Calculated properties

[r2SCAN] UFeSi (space group Pnma): volume per atom = 15.6 Å3/atom; vs measured: volume = 16.23 Å³/atom (diffraction)
[r2SCAN] orthorhombic beryllium silicon nitride: volume per atom = 8.3 Å3/atom; vs measured: volume = 8.36 Å³/atom (diffraction)
[r2SCAN] Ba2LaMg3 (space group P63/mmc): mass density = 3.57 g/cc, atomization energy per atom = 2.19 eV/atom, D(E_F) = 1.00 per eV per atom
[r2SCAN+rVV10] CaBiO2I (space group Amm2): magnetic moment = 0.00 μ_B/atom
[r2SCAN+U] Cs2MnV2O6Br2 (space group Cmm2): mass density = 3.89 g/cc, energy relative to the most stable decomposition products = 11 meV/atom
[r2SCAN+rVV10] Rb2Tl8S5 (space group C2): modulus of rigidity = 11 GPa, E = 28 GPa
[PBE] ZrPd2Zn (space group Fm-3m): modulus of rigidity = 23 GPa, E = 65 GPa
[r2SCAN] pentalithium aluminate (Li5AlO4) (space group P2221): computed energy gap = 5.70 eV